{"formula": "theta-aluminum oxide", "case": "-3% (001) biaxial strain, out-of-plane dimension fixed", "xc": "HSE06@PBE", "theoretical band gap [eV]": 7.05, "observed": "unstrained Al2O3 (θ, C2/m): band gap 7.4 eV"}
{"formula": "Bi2ScAlO6", "sg": "P-6m2", "xc": "DFT (LDA)", "theoretical band gap [eV]": 1.10}
{"formula": "InScO3", "sg": "Cm", "xc": "GW (G0W0@PBE)", "theoretical band gap [eV]": 4.09}
{"formula": "Cr2S3", "sg": "R-3", "xc": "DFT-PBEsol", "theoretical band gap [eV]": 0.25, "observed": "band gap 0.98 eV (powder, UV-Vis absorption)"}
{"formula": "GaBi5", "sg": "P-62m", "xc": "DFT-r2SCAN", "theoretical band gap [eV]": 0.00}
{"formula": "gallium nitride", "sg": "P-6m2", "xc": "DFT (LDA)", "remark": "doubtful: it relaxed to a cell whose proportions differ from the given one's by over 8%", "theoretical band gap [eV]": 1.00, "observed": "GaN (P63mc): band gap 3.44 eV (direct)"}
{"formula": "barium yttrium tantalate", "sg": "P4/mmm", "xc": "mBJ", "theoretical band gap [eV]": 3.73, "observed": "Ba2YTaO6 (Fm-3m): band gap 4.6 eV (powder, diffuse reflectance)"}
{"formula": "KO4Cl", "sg": "F-43m", "case": "at p = 4.5 GPa", "xc": "GLLB-SC", "theoretical band gap [eV]": 9.49, "observed": "KO4Cl (Pnma) at ambient pressure: band gap 6.0 eV (approximate value)"}
{"formula": "NaAgClI", "sg": "P4/mmm", "xc": "DFT-PBEsol", "remark": "doubtful: the gap is so narrow that the bands may be crossed or inverted", "theoretical band gap [eV]": 0.10}
{"formula": "antimony trifluoride", "sg": "Fm-3m", "xc": "GW (G0W0@PBE)", "theoretical band gap [eV]": 4.79, "observed": "SbF3 (Ama2): optical gap 4.3 eV (UV-vis-NIR absorption edge)"}
{"formula": "half-Heusler MgAuSn", "sg": "F-43m", "xc": "PW91", "theoretical band gap [eV]": 0.00}
{"formula": "Ti2ZrN3", "sg": "I4/mmm", "case": "at the lattice parameters of Hf2ZrN3", "xc": "revTPSS", "theoretical band gap [eV]": 0.00}
{"formula": "lutetium niobate", "sg": "P-4m2", "xc": "HSE06@PBE", "theoretical band gap [eV]": 3.94}
{"formula": "InAlSb2", "sg": "Cm", "case": "ε_[001] = +2%, uniaxial", "xc": "DFT-PBEsol", "theoretical band gap [eV]": 0.38}
{"formula": "Li2AgSn", "sg": "F-43m", "xc": "AM05", "theoretical band gap [eV]": 0.00}
{"formula": "MnFeNi6", "sg": "P4/mmm", "case": "-0.75% biaxial strain in the (110) plane", "xc": "DFT-PBEsol", "theoretical band gap [eV]": 0.00}
{"formula": "PbSiGe2", "sg": "P-4m2", "case": "+1% biaxial strain in the (001) plane", "xc": "DFT-r2SCAN", "theoretical band gap [eV]": 0.00}
{"formula": "BaSrHf2O6", "sg": "P4/mmm", "case": "ε_[001] = -0.5%, uniaxial", "xc": "DFT-PBE", "theoretical band gap [eV]": 3.65}
{"formula": "TiSi3O8", "sg": "P3", "xc": "DFT-PBEsol", "remark": "doubtful", "theoretical band gap [eV]": 4.28}
{"formula": "GaInAsSb", "sg": "P3m1", "xc": "SCAN", "remark": "doubtful: so small a gap may close between the k-points", "theoretical band gap [eV]": 0.04}
{"formula": "LaPt2GeGa", "sg": "Pmm2", "case": "at the lattice parameters of LaPt2GeSi", "xc": "DFT (LDA)", "theoretical band gap [eV]": 0.00}
{"formula": "anatase-type zirconium dioxide", "sg": "I41/amd", "case": "at the lattice parameters of SnO2", "xc": "HSEsol", "theoretical band gap [eV]": 5.40, "observed": "ZrO2 (phase not stated): band gap 5.8 eV (gate oxide)"}
{"formula": "Ca3VO4", "sg": "Pm-3m", "xc": "DFT-HSE06", "theoretical band gap [eV]": 4.07}
{"formula": "cubic BTO", "sg": "Pm-3m", "case": "(111)-plane biaxial strain: -1%", "xc": "GW (G0W0@PBE)", "theoretical band gap [eV]": 3.04, "observed": "unstrained BaTiO3 (Pm-3m): band gap 3.41 eV (thermal gap from high-temperature equilibrium conductivity (above 600 C), conductivity minimum vs PO2)"}
{"formula": "zinc-blende indium nitride", "case": "at p = 4.5 GPa", "xc": "PBE0", "theoretical band gap [eV]": 1.15, "observed": "InN (zincblende, F-43m) at ambient pressure: band gap 0.61 eV (direct)"}
{"formula": "HZO", "sg": "P4/mmm", "xc": "DFT-PBE", "theoretical band gap [eV]": 3.36}
{"formula": "SiGe", "sg": "Cm", "case": "ε_[100] = +3%, uniaxial", "xc": "HSE06@PBE", "theoretical band gap [eV]": 0.71, "observed": "Si0.5Ge0.5 (alloy, amorphous): optical gap 1.45 eV (film, hydrogenated a-Si,Ge:H, about 50 at.% Ge, glow discharge, Tauc plot)"}
{"formula": "Mg2PBr", "case": "isolated sheet", "xc": "DFT-HSE06", "theoretical band gap [eV]": 1.52}
{"formula": "GeSi5N8", "sg": "Pm", "case": "(001)-plane biaxial strain: +0.8%", "xc": "HSE06@PBE", "theoretical band gap [eV]": 5.46}
{"formula": "ZrSeTe", "case": "isolated sheet", "xc": "DFT (LDA)", "theoretical band gap [eV]": 0.26}
{"formula": "Ga3AlAs4", "sg": "Cm", "case": "Cm chemical order, 46% hetero-pairs", "xc": "DFT-PBEsol", "theoretical band gap [eV]": 0.70, "observed": "Ga0.75Al0.25As (alloy, F-43m): band gap 1.81 eV (film, 300 K, direct, reflectivity)"}
{"formula": "B3PSb2", "sg": "P3m1", "case": "+2% (0001) biaxial strain, out-of-plane dimension fixed", "xc": "DFT (LDA)", "theoretical band gap [eV]": 0.63}